Simulation summary

Q: What does GGA-PBEsol give for hexagonal Be (space group P6₃/mmc) ((0001) biaxial strain, ε = -1.6%)?
A: The lattice constant a is 2.222 Å, the lattice constant c is 3.550 Å, the density is 1.971 g/cm³, the mean distance to the nearest neighbour is 2.190 Å, the shortest distance from Be to its first shell of neighbours is 2.190 Å and the longest distance from Be to its first shell of neighbours is 2.222 Å.
In experiments on unstrained Be (P63/mmc), a = 2.287, c = 3.583 Å (diffraction) and the density is 1850 kg/m³ (at STP).

Task: estimate the PET-MAD-S 1.6 (machine-learned potential) result for tetragonal CuLaOSe (space group P4/nmm).
Answer: volume 18.1 Å³ per atom
In the lab, it shows a volume of 18.19 Å³/atom (diffraction).

Q: What does Tersoff (force field) give for trigonal CSi₃ (space group P3m1) ((0001) biaxial strain, ε = +1.6%)?
A: The volume is 15.3 Å³ per atom.

Q: What does BLYP give for cubic AuNi₂Pb (space group Fm3̄m) (in the unit cell of Ni₂AuSn)?
A: The net moment is 0.00 μB per atom.

Q: What does DFT-LDA give for trigonal AlAsGaSb (space group P3m1) (remark: doubtful: it includes the strain energy of another functional's geometry)?
A: The energy of formation is -0.24 eV per atom.

Task: estimate the PET-MAD-S 1.6 (machine-learned potential) result for hexagonal NaPSr (space group P6̄2m) (+1% biaxial (0001) strain at constant perpendicular cell length).
Answer: energy relative to the unstrained cell 1.445 meV/atom and mean in-plane stress, positive in tension 0.897 GPa

Q: What does GGA-PBE give for tetragonal Ag₃Fe₃Sb₂ (space group P4mm)?
A: The net moment is 0.86 μB per atom.

Task: estimate the r²SCAN result for tetragonal AlFeLa₂O₆ (space group P4/mmm) (remark: doubtful).
Answer: largest spin moment on one atom 4.118 μB

Q: What does r²SCAN give for monoclinic CGeSiSn (space group Cm) ((001) biaxial strain, ε = +0.75%)?
A: The volume is 18.5 Å³ per atom.

Q: What does r²SCAN give for orthorhombic PbSi₅Sn₂ (space group Cmm2) (+2% biaxial (001) strain at constant perpendicular cell length)?
A: The mean distance to the nearest neighbour is 2.525 Å, the shortest distance from Pb to its first shell of neighbours is 2.657 Å and the longest distance from Pb to its first shell of neighbours is 2.799 Å.

Q: What does HSE give for rhombohedral ordered Sc₀.₅Al₀.₅N (space group R3̄m)?
A: The calculated smallest direct gap is 3.927 eV.

Q: What does PBEsol+D3(BJ) give for a sheet of InSe (+2% biaxial strain in its plane)?
A: The lowest optical phonon at the zone centre (negative if imaginary) is 35.67 cm⁻¹.

Q: What does r²SCAN give for tetragonal Pt₂Ru₃ (space group I4/mmm)?
A: The density of states within about 0.2 eV of the Fermi level is 1.091 states/eV per atom.

Task: estimate the Stillinger-Weber (force field) result for rhombohedral CdS₄TeZn₄ (space group R3m) ((0001) biaxial strain, ε = +2%).
Answer: energy relative to the unstrained cell 10.32 meV/atom and mean in-plane stress, positive in tension 3.533 GPa

Task: estimate the GGA-PBEsol result for Te2V2O9 (space group Fdd2) (+1.5% biaxial strain in the (001) plane).
Answer: lattice constant a 6.854 Å, lattice constant b 28.42 Å, lattice constant c 7.006 Å, density 4.878 g/cm³, mean distance to the nearest neighbour 1.785 Å and shortest distance from Te to its first shell of neighbours 1.892 Å
Measurements on Te2V2O9 (Fdd2) find a = 6.794, b = 28.01, c = 7.218 Å (diffraction, on the paper's own axes).

Task: estimate the PET-OMat-S+D3(BJ) (machine-learned potential) result for MgAgAs-type LuNiSb.
Answer: bulk modulus 104 GPa

Q: What does Tersoff (force field) give for tetragonal Ge₂Si (space group I4̄m2) ((001) biaxial strain, ε = +2%)?
A: The volume is 22.2 Å³ per atom.

Q: What does GGA-PBEsol give for monoclinic ordered Mg₀.₂₅Zn₀.₇₅O (space group Cc) (-3% biaxial (001) strain at constant perpendicular cell length)?
A: The calculated smallest direct gap is 1.355 eV.
In experiments on Mg0.25Zn0.75O (alloy, P63mc), the band gap is 3.83 eV (film, optical absorption).

Q: What does GGA-PBE give for tetragonal Ba₂HfO₆Zr (space group P4/mmm) (in the unit cell of Ba₂ZrTiO₆) (remark: doubtful)?
A: The hole mass (harmonic mean over directions) is 1.098 m_e.

Q: What does GGA-PBE give for MnFe3 (space group Pm-3m) (+0.5% biaxial strain in the (001) plane) (remark: doubtful)?
A: The lowest optical phonon at the zone centre (negative if imaginary) is 147.3 cm⁻¹.

Q: What does PET-OMat-S (machine-learned potential) give for tetragonal CuFe₂O₆Sr₃ (space group P4/mmm) (remark: without LO-TO splitting)?
A: The top optical phonon is 507 cm⁻¹.

Task: estimate the r²SCAN result for orthorhombic AlO₄Ta (space group Cmc2₁) (+4.5% shear deformation between [001] and [010]) (remark: doubtful).
Answer: hole mass (harmonic mean over directions) 1.342 m_e

Task: estimate the SevenNet-l3i5 (machine-learned potential) result for hcp Co (space group P6₃/mmc) ((0001) biaxial strain, ε = -1.5%).
Answer: volume 10.5 Å³ per atom
Measurements on unstrained Co (P63/mmc) find a volume of 11.08 Å³/atom (diffraction).

Q: What does r²SCAN give for rhombohedral ordered PbS₀.₅Se₀.₅ (space group R3̄m) (remark: doubtful: it includes the strain energy of another functional's geometry)?
A: The energy of formation is -0.67 eV per atom.

Q: What does MACE-MPA-0 (machine-learned potential) give for a freestanding sheet of HfSe₂?
A: The lowest optical phonon at the zone centre (negative if imaginary) is 111.8 cm⁻¹.

Task: estimate the GGA-PBE result for wurtzite OZn (space group P6₃mc).
Answer: elastic constant C13 92.93 GPa, elastic constant C33 198.3 GPa, elastic constant C44 35.84 GPa, Poisson's ratio (Hill average) 0.358, longitudinal speed of sound in a polycrystal 5.801 km/s and transverse speed of sound in a polycrystal 2.728 km/s
In the lab, OZn (P63mc) shows a C13 of 105 GPa (wurtzite), a C33 of 210.9 GPa (single crystal, 300 K), a C44 of 42.5 GPa (hexagonal, single crystal, 293 K), a Poisson's ratio of 0.36 (polycrystal, 298 K), a longitudinal speed of sound of 6.33 km/s and a transverse speed of sound of 2.86 km/s (298 K).

Task: estimate the LAK result for monoclinic Ge₃Si₄ (space group C2/m) (remark: doubtful: it includes the strain energy of another functional's geometry).
Answer: energy of formation 0.62 eV per atom

Q: What does PET-OMat-S+D3(BJ) (machine-learned potential) give for trigonal PtS₆Sn₂ (space group P3̄m1)?
A: The lowest optical phonon at the zone centre (negative if imaginary) is 29.01 cm⁻¹.

Task: estimate the SevenNet-0+D3(BJ) (machine-learned potential) result for monoclinic ordered Mg₀.₂₅Hg₀.₇₅O (space group Pm) (remark: without LO-TO splitting).
Answer: top optical phonon 501 cm⁻¹

Task: estimate the r²SCAN result for monoclinic AlGa₂In₂P₅ (space group C2) (ordered, space group Imm2).
Answer: volume 22.4 Å³ per atom

Task: estimate the PBE+U result for tetragonal CoF₉Fe₂K₃ (space group P4/mmm).
Answer: largest spin moment on one atom 3.790 μB

Q: What does GW (G0W0 from PBE) give for wurtzite GaAs (space group P63mc) (+2.4% uniaxial strain along [0001])?
A: The calculated band gap is 0.70 eV.
When unstrained GaAs (sphalerite, F-43m) is measured, the band gap is 1.43 eV (at Γ).